When K2Te5 (C2/m) is calculated with GGA-PBEsol, the volume per atom is 35.9 A^3/atom.
When scheelite-type VLuO4 is calculated with GGA-PBEsol, the static dielectric constant κ is 16.9.
In experiments on unstrained Ga2O3 (monoclinic, C2/m), the band gap is 4.9 eV. When β-Ga2O3 (C2/m) (+2.4% biaxial strain in the (100) plane, other dimensions held) is calculated with optB86b-vdW, the calculated band gap Eg is 2.00 eV.
When Cd4SSe2Te (P-4m2) is calculated with Stillinger-Weber (force field), the Voigt–Reuss–Hill shear modulus is 28.46 GPa, the Young's modulus (Voigt–Reuss–Hill average) is 72.02 GPa, the elastic stiffness coefficient c11 is 87.60 GPa, the elastic stiffness coefficient c12 is 26.91 GPa, the elastic stiffness coefficient c13 is 36.81 GPa and the elastic stiffness coefficient c33 is 84.23 GPa.
We ran CAM-B3LYP on ZnSiN2 (R3m) and found that its volume per atom is 10.5 A^3/atom.
When SnAg4Sb (P4/mmm) (+1% biaxial strain in the (110) plane) is calculated with OFR2, the volume per atom is 19.9 A^3/atom.
When B7NAs6 (R3) is calculated with PET-OMat-S (machine-learned potential) (remark: without LO-TO splitting), the maximum zone-center phonon frequency (no LO-TO splitting) is 781 cm^-1.
In experiments on HfS2 (P-3m1), the band gap is 1.9 eV. We ran LDA (VWN) on HfS2 (R-3m) and found that its calculated band gap Eg is 0.80 eV.
Experimentally, Ca3N2 (R-3c) has a = 6.199, c = 16.63 Å. Experimentally, Ca3N2 (hexagonal) has a density of 2.63 g/cm³ (290 K). When beta-Ca3N2 is calculated with r²SCAN, the unit cell dimension a is 6.161 Å, the cell parameter along the c axis is 16.51 Å, the ρ is 2.721 g/cm^3, the average nearest-neighbor distance is 2.402 Å and the average distance from Ca to its 4 nearest neighbors is 2.460 Å.
As measured, unstrained Bi2O3 (β, tetragonal, P-421c) has a band gap of 2.58 eV. We ran DD-r2SCANH on ε-Bi2O3 (Pccn) (+3% biaxial strain in the (100) plane) and found that its calculated smallest direct gap is 4.047 eV.
When Sr3SeO6 (R-3) is calculated with GGA-PBEsol, the direction-averaged hole mass mh (harmonic mean) is 2.185 m₀, the Voigt–Reuss–Hill shear modulus is 35.32 GPa, the Young's modulus (Voigt–Reuss–Hill average) is 95.90 GPa, the elastic stiffness coefficient c11 is 182.9 GPa and the elastic stiffness coefficient c12 is 82.90 GPa.
We ran SevenNet-l3i5 (machine-learned potential) on AlAgCo2 (P3m1) (+1% uniaxial strain along [1-100]) and found that its lowest zone-centre optic mode frequency (negative when imaginary) is 58.08 cm^-1.
We ran HSE on AlGaIn2Sb2P2 (P1) and found that its calculated band gap Eg is 1.33 eV.
When MgCdSn2O6 (Pm) is calculated with r²SCAN, the E_f is -1.88 eV atom⁻¹.
When ZrTlLiF6 (P312) (+3% biaxial strain in the (0001) plane) is calculated with r²SCAN, the unit cell dimension a is 5.577 Å, the cell parameter along the c axis is 5.848 Å, the ρ is 4.391 g/cm^3, the average nearest-neighbor distance is 2.118 Å, the shortest F nearest-neighbour distance is 2.021 Å and the longest F bond length in the first coordination shell is 2.094 Å.
Experimentally, PtFe3N (Pm-3m) has a = 3.857 Å (perovskite-like, M on 1a corner site). When PtFe3N (Pm-3m) is calculated with r²SCAN, the ρ is 10.99 g/cm^3, the average nearest-neighbor distance is 2.083 Å, the unit cell dimension a is 3.847 Å and the average nearest-neighbor distance at the 2-coordinate Fe site is 1.923 Å.
When HfLi2Cl6 (P-31m) (on the lattice of Li2HfBr6) is calculated with HSE06+D3, the average nearest-neighbor distance is 2.508 Å and the average nearest-neighbor distance at the 3-coordinate Cl site is 2.604 Å.
We ran SCAN on NiSiO3 (R-3) (-2.25% uniaxial strain along [0001], other dimensions held) and found that its max. atomic spin moment ms is 1.681 μB.
We ran r2SCAN+D3(BJ) on Ga3Rh3WV2Ti3 (Imm2) and found that its E_f is -0.56 eV atom⁻¹.
When VMoS2Se2 (P-6m2) is calculated with rVV10+SOC, the magnetization M is 0.14 Bohr magnetons per atom.
When CuRu2Nb (P4/mmm) is calculated with HISS, the D(E) averaged from about 0.2 eV below to about 0.2 eV above EF is 0.476 states/eV per atom and the average Fermi velocity is 5.610 10⁵ m/s.
When Bi3Sc4Lu2Te3 (C2/m) is calculated with r²SCAN, the D(E) averaged from about 0.4 eV below to about 0.4 eV above EF is 0.550 states/eV per atom, the frequency of the highest optical mode at Γ in the computed cell is 191.7 cm^-1 and the ΔE_mix vs. R-3m Sc2BiTe and R-3m Lu2BiTe is -0.325 meV per atom.
In the lab, AlInP2 (alloy, F-43m) shows a refractive index of 2.9251 (film, at 1735.21 nm, spectroscopic ellipsometry at 1.735 µm). We ran GGA-PBEsol on AlInP2 (P-4m2) (+3% biaxial strain in the (100) plane) (remark: doubtful) and found that its mean clamped-ion dielectric constant is 9.916 and its static refractive index n(0) averaged over directions is 3.149.
We ran r2SCAN+SOC on NbW2Pt3 (P4/mmm) and found that its volume per atom is 15.5 A^3/atom.